First-principles data

At the PBEsol level, HfN3NbTa (P3m1, #156) shows a formation energy from the elements of -1.43 eV/atom. According to PBEsol, GeO8Si3 (C2, #5) (+1.6% strain along [010], no Poisson relaxation) has an electron effective mass m* of 0.61 m0. At the SevenNet-l3i5 (machine-learned potential) level, As3Ta2 (C2/m, #12) shows a formation energy from the elements of -0.45 eV/atom. At the PBEsol level, In2P2Pb (Cmcm, #63) shows a formation energy from the elements of 0.02 eV/atom. At the AM05 level, MnSSeZn (R3m, #160) (remark: not the ground state) shows a formation energy from the elements of -0.40 eV/atom. At the MACE-MPA-0 (machine-learned potential) level, Al2In3P5 (R3m, #160) (biaxial ε_∥ = -1.2%, (0001) plane) shows a volume per atom of 23.7 Å^3/atom. At the PBEsol level, Al4PAsSb2 (Cm) (+2% biaxial strain in the (100) plane, other dimensions held) (remark: doubtful: the gap is so narrow that the bands may be inverted) shows an electron effective mass m* of 0.10 m0. At the PBEsol level, RuCoNi2Si8 (R3m) (at 6 GPa) shows a volume per atom of 12.8 Å^3/atom. At the LDA level, C2Ge2Si3Sn (P3m1, #156) (biaxial ε_∥ = +2%, (0001) plane) shows a volume per atom of 17.0 Å^3/atom. According to PET-OMat-S (machine-learned potential), GePt2 (P63/mmc, #194) (P = 6 GPa) has a volume per atom of 15.4 Å^3/atom. At the MEAM (force field) level, CoFe (P21/m, #11) shows a volume per atom of 11.4 Å^3/atom. In experiments on CoFe (Pm-3m), the volume is 11.66 Å³/atom (diffraction). According to PBEsol, MgMnF4 (Cmmm) (on the lattice of MgCoF4) has a net spin moment of 0.83 μ_B/atom. At the LDA (VWN) level, FeNi2Ge (P4/mmm) (+2% biaxial strain in the (001) plane) (remark: not the ground state) shows a net spin moment of 0.58 μ_B/atom. According to PBEsol, GeSiW (Cm, #8) (uniaxial [010] strain of +1%) has a density of electronic states g(E) within roughly 0.2 eV on either side of the Fermi level of 0.156 states/eV per atom, an energy difference ΔE with respect to the unstrained lattice of 1.785 meV atom⁻¹ and a uniaxial normal stress (compression negative) of 4.141 GPa. At the PBE+D3(BJ) level, MoSe8W3 (P-6m2, #187) shows a computed lowest direct band-gap energy E_dir of 1.286 eV. At the PBEsol level, HfSi2Zr (Pmmn, #59) shows a ρ of 7.756 g/cc, a mean nearest-neighbor separation of 2.705 Å, a unit cell dimension a of 3.871 Å, a unit-cell edge length b of 7.546 Å, a lattice constant c of 4.778 Å and a mean distance d_avg of the 10 nearest atoms from the Hf site of 2.881 Å. According to PBEsol, Cd2SeTe (P-4m2, #115) has a unit cell dimension a of 4.456 Å, a lattice constant c of 6.273 Å, a ρ of 5.750 g/cc, a mean nearest-neighbor separation of 2.695 Å and a minimum nearest-neighbour distance for Cd of 2.664 Å. According to PW91, Cr3CN2 (P-3m1) (remark: doubtful: it includes the strain energy of another functional's geometry) has a formation energy from the elements of -0.37 eV/atom. According to PET-OMAD-S (machine-learned potential), Sn2Zn2Se3Te (P4/mmm) has a compression modulus of 60 GPa. At the PBE level, NNb (P-62m, #189) shows a density of electronic states g(E) within roughly 0.2 eV on either side of the Fermi level of 0.141 states/eV per atom. According to PBE+U, Mn7Rh2AgO12 (C2) has a unit cell dimension a of 10.62 Å, a unit-cell edge length b of 9.132 Å, a lattice constant c of 5.520 Å and an angle between the a and c axes of the conventional cell of 100.2 degrees. At the PET-MAD-S 1.6+D3(BJ) (machine-learned potential) level, F8GeSi (C2/m, #12) shows a volume per atom of 10.8 Å^3/atom. At the PBEsol level, Fe2PtPd3Ni2 (Amm2) (+3.6% uniaxial strain along [010]) shows a distance from Pd to its farthest first-shell neighbor of 2.807 Å and an average lateral strain of -1.279 %. According to r2SCAN, Cl3Cu4I (P-43m, #215) (biaxial ε_∥ = -1%, (111) plane) has a volume per atom of 20.9 Å^3/atom. According to HSE06, PtS6Sn2 (P-3m1, #164) has a computed lowest direct band-gap energy E_dir of 2.225 eV. According to HSE06@PBE, Ga4Se3Te (P3m1, #156) (uniaxial [11-20] strain of +1.5%) (remark: doubtful: the step to a band edge, which was taken from another method's bands, may not hold here) has a computed VBM–CBM gap of 0.61 eV. At the optB88-vdW level, rock salt SnTe shows a ΔE relative to Cmcm of -31.00 meV atom⁻¹. At the PBE level, ZrSiC2 (R3m) (+1.5% biaxial strain in the (0001) plane) shows a strain along the (0001) plane normal of -0.785 %. At the PBEsol level, MgO3Zn2 (C2/m, #12) (uniaxial [100] strain of +0.8%) shows a volume per atom of 9.7 Å^3/atom. According to revPBE, GaAlAs2 (P3m1) has a volume per atom of 24.2 Å^3/atom. At the MACE-MPA-0 (machine-learned potential) level, pyrite-type IrO2 shows a volume per atom of 10.2 Å^3/atom. When IrO2 (P42/mnm) is measured, the volume is 10.68 Å³/atom (diffraction). At the MACE-MPA-0 (machine-learned potential) level, Al2CoLi (Fm-3m, #225) shows a formation energy from the elements of -0.40 eV/atom.